Simulation summary

- Hg3PtO2Br2 [C2/c]: r2SCAN+D4 magnetic moment 0.00 μB/atom
- MgMo6S8 [R-3, #148]: DFT (PBE) atomic volume 18.3 Å3/atom
- chromium oxide hydroxide [Pmn21, #31]: DFT (PBE) formation energy per atom -1.61 eV per atom [lab value: Cr2O3(H2O) (phase not stated): formation enthalpy -358 kcal/mol, or -1.94 eV/atom (298 K)]
- Hf3Ni2Ru2Si4 [Imm2, #44]: r2SCAN meta-GGA K0 198 GPa
- Bi2SeSF2 [P4/nmm, #129]: r2SCAN with spin-orbit coupling r²SCAN spin-splitting energy ΔE at the VBM 0.000 meV, r2SCAN-calculated Rashba SOC parameter α of the VB edge 0.00 eV Å, CBM spin splitting (r2SCAN) 0.000 meV, Rashba parameter at the conduction band minimum (r2SCAN) 0.00 eV Å, valley splitting energy at the top of the valence band with the r2SCAN meta-GGA 0.000 meV
- Ba2CrRuO6 [P63mc, #186], transition: Curie: PBE force theorem, Monte Carlo Curie temperature from the magnetic force theorem 670 K
- NaCa2ScS4 [Cmmm, #65]: HSE06 hybrid DFT calculated direct gap Eg^dir 2.97 eV
- NbMoB [Fmmm, #69]: DFT (PBE) magnetic moment 0.00 μB/atom
- beta-SnF2 [P212121]: HSE06 hybrid DFT calculated bandgap 4.23 eV
- Hf3Cu4Si4 [Immm]: r2SCAN meta-GGA theoretical density 9.38 g/cm^3, formation energy ΔEcp relative to the most competing phases 2 meV/atom, cohesive energy 5.38 eV per atom, DOS(EF) 0.40 per eV per atom
- TiMn2Si6 [C222, #21], nonmagnetic calculation: r2SCAN meta-GGA G-modulus 149 GPa, Young's modulus 354 GPa
- Rb2Ni3Se4 [Fmmm, #69]: HSE06 hybrid DFT calculated bandgap 1.74 eV
- BaPbF6 [R-3m]: PBE0 atomic volume 16.1 Å3/atom [lab value: volume 15.08 Å³/atom (diffraction)]
- Tb2CuAuZn2 [Pmc21, #26]: DFT (PBE) (remark: 4f moments left out) magnetic moment 0.00 μB/atom
- tetragonal RbCrF3 perovskite: r2SCAN+rVV10 formation energy per atom -2.92 eV per atom
- Sr2SiO3(CO3) [P21, #4]: HSE06 hybrid DFT calculated direct gap Eg^dir 6.86 eV
- Li3Ni2OsO6 [C2/m, #12]: r2SCAN meta-GGA calculated bandgap 1.20 eV
- LiSnN [R3m, #160]: vdW-DF-cx theoretical density 5.10 g/cm^3, formation energy ΔEcp relative to the most competing phases 32 meV/atom
- Ac2Te2ClF [P4/nmm, #129]: r2SCAN+rVV10 atomic volume 28.1 Å3/atom
- Ba2NiO3 [Cmcm]: r2SCAN+U maximum magnetic moment on an individual atom 1.49 μB, μ_0M_s 0.00 T, energy of the lowest non-ferromagnetic order relative to the ferromagnetic state -134 meV per magnetic atom
- CaMnIrO6 [P312], transition: Néel: PBE force theorem, Monte Carlo antiferromagnetic ordering temperature T_N (force theorem) 231 K
- MnTeO3 [Cc]: r2SCAN+U theoretical density 4.90 g/cm^3, formation energy ΔEcp relative to the most competing phases 80 meV/atom
- NiMn(OH)6 [P1, #1]: r2SCAN+U+rVV10 formation energy per atom -1.27 eV per atom
- MgBe2(PO4)2 [P-4, #81]: HSE06 hybrid DFT magnetic moment 0.00 μB/atom
- Gd2Pd2Sn [P4/mbm, #127]: r2SCAN meta-GGA atomic volume 22.4 Å3/atom
- ordered VSe0.25S0.75 [Pmm2, #25]: r2SCAN meta-GGA atomic volume 16.4 Å3/atom
- Sr3PbTe4 [Pm-3m, #221]: r2SCAN+rVV10 magnetic moment 0.00 μB/atom
- Cs3AuSn2O3 [P-3m1, #164]: vdW-DF3-opt2 magnetic moment 0.00 μB/atom
- lanthanum oxysulphate [I-42m, #121]: r2SCAN meta-GGA magnetic moment 0.00 μB/atom
- AgFeF5 [C2/c, #15]: r2SCAN+rVV10 magnetic moment 0.00 μB/atom
- Sc2Pd2In [Cmmm]: r2SCAN meta-GGA magnetic moment 0.00 μB/atom
- cupric chloride [C2/c, #15]: r2SCAN+D4 atomic volume 20.6 Å3/atom [lab value: CuCl2 (C2/m): volume 21.92 Å³/atom (diffraction)]